Crystal & Space group & System & Functional & Result & experiment \\
\hline
zirconium silicate & No. 20 & in the GeSiO$_4$ lattice & DFT (PBE) & mean distance to the nearest neighbour 1.733 Å; mean distance from the Zr site to its 4 nearest neighbours 1.974 Å & - \\
ZrTiH2 & Pmmm & +3% uniaxial strain along [010], other dimensions held & DFT (PBEsol) & mean distance to the nearest neighbour 1.921 Å; shortest distance from Zr to its first shell of neighbours 2.032 Å; longest distance from Zr to its first shell of neighbours 2.032 Å & - \\
BaCaTi2O6 & No. 123 & under uniaxial strain of -2% in the [001] direction & DFT (PBEsol) & mean transverse strain 0.495 % & - \\
fcc cobalt & - & - & DFT (PBE) & elastic Debye temperature 506.5 K & Debye temperature = 410 K (cubic) \\
TiMoN2 & P63/mmc & - & PET-OMat-S (machine-learned potential) & energy of formation -1.02 eV per atom & - \\
InGa3AlSb5 & R3m & +2% biaxial strain in the (0001) plane, other dimensions held & DFT-LDA & computed band gap 0.00 eV & - \\
3C-silicon carbide & No. 216 & under biaxial strain of +1% in the (001) plane & DFT (PBE) & lowest optical phonon at the zone centre (negative if imaginary) 762.0 cm⁻¹; mean electronic relative permittivity 7.045; long-wavelength refractive index (mean over directions) 2.654; birefringence (extraordinary less ordinary index) -0.013 & unstrained SiC (3C, F-43m): electronic permittivity = 6.5; unstrained SiC (phase not stated): size of the birefringence = 0.043 (single crystal, at 589 nm); unstrained SiC (zincblende, F-43m): refractive index = 2.6 \\
yttrium tantalate & No. 4 & - & MACE-MPA-0 (machine-learned potential) & volume 12.3 Å³ per atom & YTaO4 (P2/c): volume = 12.22 Å³/atom (diffraction) \\